| formula | symmetry | system | theory | theoretical band gap [eV] | measured |
|---|---|---|---|---|---|
| Ba$_2$CuPt$_3$Sn$_4$ | P$\bar{4}$m2 | under an applied pressure of 1.5 GPa | HSE06 | 0.00 | - |
| WAs | P4/nmm | - | HSE06 | 0.00 | - |
| BaAgCrTe3 | P21/m | no spin | r2SCAN | 0.00 | - |
| Al$_2$AsGa$_2$Sb$_3$ | Fmm2 | chemically ordered, Aem2 | HSE06 | 1.00 | - |
| antifluorite dimagnesium germanide | - | biaxially strained by +2% in the (111) plane | MN12-SX | 0.62 | unstrained Mg2Ge (Fm-3m): band gap = 0.54 eV (polycrystal) |
| AgIn$_5$S$_7$Se | R3m | - | TPSS | 0.15 | - |
| Ir$_2$LaSn$_2$ | I4/mmm | lattice fixed to that of LaIr$_2$Ga$_2$ | SCAN | 0.00 | - |
| Al$_5$As$_5$InSb | Cm | lattice fixed to that of InAl$_5$P$_5$Sb | evGW0@r2SCAN | 1.59 | - |
| RbLiMoO4 | P31c | - | RS-DDH | 8.04 | - |
| Ge$_2$Hf$_2$Ti | P4/mbm | - | BEEF-vdW | 0.00 | - |
| CoMo$_2$ | I4/mcm | ε_[110] = -2.25%, uniaxial | HSE06 | 0.00 | - |
| MgIn2S4 | P63mc | - | vdW-DF | 0.19 | - |